* trigonal Sn₂As₂Te₅ (space group P3̄m1, trigonal): HSE theoretical minimum direct band gap 0.31 eV
* hexagonal praseodymium trihydroxide (space group P6₃/m, hexagonal): HSE (remark: 4f levels left out) theoretical minimum direct band gap 5.41 eV, theoretical electronic band gap E_g with SOC included 5.40 eV
* monoclinic rubidium cadmium tribromide (space group C2/c, monoclinic): HSE theoretical minimum direct band gap 2.51 eV
* wolframite-type scandium orthoniobate (space group P2/c, monoclinic): HSE theoretical minimum direct band gap 5.16 eV [lab value: band gap 4.8 eV (monoclinic wolframite-type, powder, UV-vis diffuse reflectance)]
* zircon-type calcium chromate(VI): r2SCAN+rVV10 theoretical minimum direct band gap 2.56 eV
* sulvanite NbCu₃Te₄ (space group P4̄3m, cubic): r2SCANh theoretical minimum direct band gap 2.09 eV, crystallographic density D_x 6.19 g/cc, energy relative to competing phases -105 meV atom⁻¹
* monoclinic Ti₃PbO₇ (space group P2₁/m, monoclinic): HSE theoretical minimum direct band gap 3.63 eV, theoretical electronic band gap E_g with SOC included 3.30 eV
* monoclinic SnHgCu₂SeS₃ (space group Cm, monoclinic): HSE theoretical minimum direct band gap 0.62 eV, theoretical electronic band gap E_g with SOC included 0.61 eV
* rhombohedral Bi₂SrTe₄ (space group R3̄m, rhombohedral): r2SCANh theoretical minimum direct band gap 1.46 eV, crystallographic density D_x 6.56 g/cc, energy relative to competing phases 38 meV atom⁻¹
* Y3IrO6 (space group R-3): HSE theoretical minimum direct band gap 3.92 eV, theoretical electronic band gap E_g with SOC included 3.74 eV, crystallographic density D_x 6.75 g/cc, energy relative to competing phases 40 meV atom⁻¹
* LaAg(CO3)2 (space group Pmc21): PBE0 theoretical minimum direct band gap 5.02 eV, theoretical electronic band gap E_g with SOC included 4.99 eV, crystallographic density D_x 4.84 g/cc, energy relative to competing phases 26 meV atom⁻¹
* orthorhombic magnesium silicon nitride: HSE theoretical minimum direct band gap 6.00 eV, crystallographic density D_x 3.16 g/cc, energy relative to competing phases -215 meV atom⁻¹ [lab value: density 3140 kg/m³ (ceramic, 300 K); MgSiN2 (Pna21): smallest direct gap 6.35 eV (film, optical transmittance)]